Simulation summary

crystal, space group, case, theory, remark, average volume per atom [Å3/atom], observed
Cd2Be2S3Se, #38, under 5 GPa, PBEsol, -, 18.4, -
Mg4IrAgGe2, P-6m2, -, HSE06, -, 18.2, -
Ba2SrAs2, P-3m1, +0.75% biaxial strain in the (0001) plane, PBEsol, -, 35.3, -
SnGe5, P3m1, at 1.5 GPa, LDA, -, 23.2, -
Zn2GaPN4, #82, -, r2SCAN, -, 10.6, -
LiNbO3-type magnesium metasilicate, -, -, r2SCAN, -, 8.4, MgSiO3 (Pbca): volume = 10.41 Å³/atom (diffraction)
YScIn2N4, #119, +1.5% (001) biaxial strain, SevenNet-l3i5 (machine-learned potential), -, 13.5, -
CaCu4In, F-43m, -, SevenNet-0 (machine-learned potential), -, 15.9, -
YRh2Sn, #139, -, r2SCAN, -, 18.0, -
PbHgZn2S4, #160, -, HSE06, -, 24.7, -
TaTi3C2Si2, #25, -, HSE06, -, 13.7, -
CuPbAsO4, P-1, -0.75% biaxial strain in the (001) plane, PBEsol, -, 15.0, -
WRu3N4, #35, -, HSE06, -, 11.3, -
ZnLa3O, #221, -, r2SCAN, -, 25.3, -
PtAu5, #65, -, EAM (force field), -, 17.7, -
MgCd3S2Se2, R3m, -, HSEsol, -, 20.3, -
RbKAuAs, #40, under 1.5 GPa, PET-OMAD-S (machine-learned potential), -, 28.3, -
TaW2Mo, #71, -, PET-OMat-S (machine-learned potential), -, 16.5, -
In4P2AsSb, #156, -3% (0001) biaxial strain, PET-OMAD-S (machine-learned potential), -, 27.1, -
Cu2SnBr6, #148, -, vdW-DF2, -, 31.1, -
Sn4PN7, R3, -, r2SCAN, -, 12.2, -
YFe2Zn, #160, -, r2SCAN, doubtful, 17.8, -
In3GaP3Sb, #6, -, CAM-B3LYP+SOC, -, 26.4, -
CdHgZn2Se4, #156, -, r2SCAN, -, 25.9, -
CaNbSbO6, #8, -, PBEsol, -, 13.8, -
Ta4AlW5, #123, +1% (001) biaxial strain, SevenNet-0 (machine-learned potential), -, 16.9, -
MgCd3Se4, #215, -, AM05, -, 27.9, -
Y2Rh2Sb, #71, -, PBEsol, -, 20.6, -
Sr6AlFeO2, #225, uniaxial [111] strain of -1.5%, r2SCAN, doubtful, 27.4, -
GdSnO, #129, -, HSE06, -, 20.9, -
Ni5SiP, P4/mmm, -, BLYP, -, 11.9, -
Lu2O2Te, #164, +0.5% (10-10) biaxial strain, r2SCAN, -, 17.9, -